Eu2Mo3O10(SeO3)2·H2O (P21/m): theory against experiment

Volume
- calculated, r2SCAN: 13.5 Å³/atom
- lab: 13.35 Å³/atom (293 K, diffraction)